r²SCAN+U run on TiO(SO4) (P4/n) finished: shear modulus of elasticity = 56 GPa, tensile modulus = 130 GPa
r2SCAN run on Al₉Co₂Ba (P6/mmm) finished: mean atomic volume = 17.7 Å^3/atom
HSE06 run on BiSn₂Co₃VTaZr (Cm) finished: theoretical direct gap E_g^dir = 1.59 eV
r2SCAN run on Mo₅Nb₇In₄O₂₄ (Pm) finished: bulk modulus B = 81 GPa
r2SCAN run on Ag₂Ti₂C (R3̄m) finished: theoretical bandgap = 0.00 eV
r2SCAN run on Cu7S4 (P-43m) finished: mean atomic volume = 14.8 Å^3/atom [experimental value: Cu7S4 (Pnma): volume 15.48 Å³/atom (diffraction)]
r²SCAN+U run on V₃AlSr₆Ba₂O₁₆ (P1̄) (remark: the magnetic order is undecided) finished: net magnetization = 0.07 Bohr magnetons per atom
r2SCAN run on BiZn₂HgPd₄ (I4/mmm) finished: bulk modulus B = 124 GPa
r²SCAN+rVV10 run on Sn₅In₂Ru₈Ta₃BaCs (Pmmm) finished: formation energy from the elements = -0.33 eV per atom
DD-RSH-CAM run on SrCa3N2F2 (R-3m) finished: theoretical electronic band gap from the dielectric-dependent range-separated hybrid DD-RSH-CAM = 3.62 eV
r2SCAN run on Hf₈AuC₄PBr₇ (Cm) finished: shear modulus of elasticity = 21 GPa, tensile modulus = 57 GPa
r2SCAN run on barium metavanadate (BaV₂O₆) (Pbcn) finished: shear modulus of elasticity = 21 GPa, tensile modulus = 52 GPa
HSE06 run on HfCdBaTe₄ (Ama2) finished: theoretical bandgap = 2.68 eV
r2SCAN run on ZrCo₂Ge (Pnma) finished: maximum atomic magnetic moment μ_max = 1.27 μB, saturation magnetisation μ_0M_s = 0.00 T, abs(P(E_F)) = 0.00 %, energy of the lowest non-ferromagnetic order relative to the ferromagnetic state = -51 meV per magnetic atom
r2SCAN run on OsFe (P4/mmm), NSP calculation finished: mean atomic volume = 12.1 Å^3/atom
r²SCAN+rVV10 run on In₂SrBa₂Se₆ (C2/m) finished: net magnetization = 0.00 Bohr magnetons per atom
an optimally tuned hybrid (PBE-based) run on β-selenious anhydride finished: tuned fraction of short-range exact exchange = 24.6 %, spatial spread of the Wannier orbital on which the hybrid functional is tuned = 1.12 Å²
r²SCAN+rVV10 run on HgAu₂K₆O₂ (Fd3̄m) finished: formation energy from the elements = -0.75 eV per atom
r²SCAN+rVV10 run on Sn₇Cr₂V₇CsSb₄ (Cmmm) (remark: the magnetic order is undecided) finished: net magnetization = 0.11 Bohr magnetons per atom
r²SCANh run on In₁₃CdHg₆Cu₁₄BS₃₅ (P1) finished: formation energy from the elements = -0.58 eV per atom
HSE06 (on a learned potential's structures, which DFT didn't relax again where its forces were small, with any size correction from that potential's own relaxations, and in HSE06's lattice) run on Sc₂Ca₉O₁₂ (C2/m) (remark: here with no correction for the supercell's size) finished: HSE06 migration barrier of interstitial Cu along the lowest-energy path = 4.58 eV
r2SCAN run on Zr2NiP2 (P63/mmc) finished: mean atomic volume = 16.1 Å^3/atom
HSE06 run on LiCd2AlTe4 (I-42m) finished: theoretical bandgap = 2.40 eV
r2SCAN run on Ga₅V₄O₁₆(PO₄)·H₂O (P1) finished: mean atomic volume = 16.4 Å^3/atom